According to DFT-PBE, Li₂MnFeO₄ (P2, monoclinic) has a net magnetic moment of 0.00 μB/atom.
According to DFT-r2SCAN, Sr3CaMn4O12 (C2) has a net magnetic moment of 0.60 μB/atom.
According to DFT-PBE, Cu₂Br₃ (R-3c, rhombohedral) has a net magnetic moment of 0.20 μB/atom.
According to DFT-PBEsol, HfVSe₄ (Cmmm, orthorhombic) ([100] axis strained uniaxially by +1%) has a net magnetic moment of 0.17 μB/atom.
At the DFT-HSE06 level, Na₃LiFe₄O₈ (P1, triclinic) shows a net magnetic moment of 0.00 μB/atom.
At the DFT-HSE06 level, K2CuCl4 (P4/mmm) (remark: not the ground state) shows a net magnetic moment of 0.14 μB/atom.
According to PBE+U, Rb₂Co₂Si₂O₇ (P-31m, trigonal) has a net magnetic moment of 0.46 μB/atom.
At the DFT-r2SCAN level, FeNbAs2Cl2 (P-6m2) (spins alternating (0001) planes) shows a net magnetic moment of 0.00 μB/atom.
According to PBE+U, SrV₂TlO₆ (P4/mmm, tetragonal) has a net magnetic moment of 0.12 μB/atom.
At the DFT-PBE level, Sr₂HgCrS₄ (P4/mmm, tetragonal) (strained +1.5% in shear between [001] and [100]) shows a net magnetic moment of 0.00 μB/atom.
At the PW91 level, Fe2CoPdNi4 (Pmmm) shows a net magnetic moment of 1.28 μB/atom.
At the revTPSS level, NdPd2As2 (I4/mmm) shows a net magnetic moment of 0.66 μB/atom.
At the DFT-PBEsol level, TiFeTe4 (P2/m) (remark: not the ground state) shows a net magnetic moment of 0.15 μB/atom.
At the DFT-PBEsol level, Fe₇Co (P2/m, monoclinic) ([010] axis strained uniaxially by -1%) shows a net magnetic moment of 2.20 μB/atom.
According to DFT-PBEsol, LaMnGa₂ (P4/mmm, tetragonal) has a net magnetic moment of 0.78 μB/atom.
At the DFT-r2SCAN level, CrVO₃ (R3c, rhombohedral) (strained +4.5% in shear between [1-100] and [11-20]) shows a net magnetic moment of 0.20 μB/atom.
According to LAK, Mn₆IrPtN₂ (P4/mmm, tetragonal) has a net magnetic moment of 2.17 μB/atom.
According to DFT-PBE, a two-dimensional (2D) nanosheet of CoPd₅Br₂ (lattice parameters set to CoPd₅I₂ values) has a net magnetic moment of 0.52 μB/atom.
According to PBE+D3(BJ), nickel phosphorus trisulfide (C2/m, monoclinic) (remark: not the ground state) has a net magnetic moment of 0.39 μB/atom.
According to revTPSS, Mn₂Co₃Pd₃ (P-4m2, tetragonal) has a net magnetic moment of 1.70 μB/atom.
At the DFT-PBE level, Ni₁₂CdAl₃ (P4/mmm, tetragonal) shows a net magnetic moment of 0.20 μB/atom.
At the DFT-PBE level, MnCd2Zn3O6 (P3m1) shows a net magnetic moment of 0.40 μB/atom.
According to DFT-r2SCAN, NbFeB (P-62m, hexagonal) (remark: doubtful) has a net magnetic moment of 0.23 μB/atom.
According to PBEsol+U, cadmium ferrite (I4₁/amd, tetragonal) has a net magnetic moment of 0.00 μB/atom.
In experiments on FePt (P4/mmm), the net moment is 1.7 μB/atom. According to DFT-r2SCAN, L10 iron platinum has a net magnetic moment of 1.76 μB/atom.
According to LAK, TiVO₄ (P-42₁m, tetragonal) has a net magnetic moment of 0.17 μB/atom.
At the DFT (LDA) level, Fe2Ni (P-3m1) shows a net magnetic moment of 2.00 μB/atom.
At the DFT-PBEsol level, RuPdGe (P4/nmm, tetragonal) (+1.5% biaxial strain parallel to (001)) shows a net magnetic moment of 0.00 μB/atom.
At the DFT-PBE level, MnNi (R-3m, rhombohedral) (lattice parameters set to RuNi values) shows a net magnetic moment of 1.77 μB/atom.
According to TPSS, Sr2HfFeO6 (Fm-3m) (+1.6% biaxial strain in the (001) plane) has a net magnetic moment of 0.20 μB/atom.
According to PW91, Gd₂AuBi₄ (P-4m2, tetragonal) has a net magnetic moment of 2.03 μB/atom.
At the DFT-r2SCAN level, CrPtTe4 (P2/m) (at 2 GPa) shows a net magnetic moment of 0.46 μB/atom.